Calculated properties

According to PBE, K4NaCl5 [I4/m] (remark: without LO-TO splitting) has a highest zone-center phonon of 160 cm-1.

According to SevenNet-0 (machine-learned potential), L10 FePt (remark: without LO-TO splitting) has a highest zone-center phonon of 139 cm-1.

According to PBEsol, CsCdCl$_3$ [R3m, #160] (at the lattice parameters of CsGeCl$_3$) (remark: without LO-TO splitting) has a highest zone-center phonon of 208 cm-1.

According to PBE+D3(BJ), MgBrI [P3m1] (+1.6% uniaxial strain along [11-20], other dimensions held) (remark: without LO-TO splitting) has a highest zone-center phonon of 274 cm-1.

According to PBEsol, δ-WN [P$\bar{6}$m2, #187] (under 16 GPa pressure) (remark: without LO-TO splitting) has a highest zone-center phonon of 534 cm-1.

At the SevenNet-l3i5 (machine-learned potential) level, ordered Mg$_{0.5}$Zn$_{0.5}$Te [P3m1, #156] (remark: without LO-TO splitting) shows a highest zone-center phonon of 230 cm-1.

At the PBEsol level, Y$_2$PtZn [P4/mmm, #123] (+1% (001) biaxial strain, out-of-plane dimension fixed) (remark: without LO-TO splitting) shows a highest zone-center phonon of 186 cm-1.

According to PBEsol, C40 WSi$_2$ (+2% (11$\bar{2}$0) biaxial strain, out-of-plane dimension fixed) (remark: without LO-TO splitting) has a highest zone-center phonon of 396 cm-1. As measured, WSi2 (I4/mmm) has a highest zone-centre phonon of 450 cm⁻¹ (film, Raman scattering).

According to PET-MAD-S 1.6+D3(BJ) (machine-learned potential), Bi$_2$S$_3$ [R$\bar{3}$m, #166] (+1.5% (0001) biaxial strain, out-of-plane dimension fixed) (remark: without LO-TO splitting) has a highest zone-center phonon of 263 cm-1.

At the Tersoff (force field) level, ordered Si$_{0.5}$Ge$_{0.5}$ [Imm2, #44] (remark: without LO-TO splitting) shows a highest zone-center phonon of 508 cm-1. As measured, Si0.5Ge0.5 (diamond-type random alloy, Fd-3m) has a highest zone-centre phonon of 490 cm⁻¹ (film, 300 K, Raman scattering).

According to PET-OMAD-S (machine-learned potential), PdPtSbAs [P3m1] (remark: without LO-TO splitting) has a highest zone-center phonon of 199 cm-1.

At the SevenNet-0+D3(BJ) (machine-learned potential) level, ordered In$_{0.5}$Ga$_{0.5}$Se [P$\bar{6}$m2, #187] (remark: without LO-TO splitting) shows a highest zone-center phonon of 265 cm-1.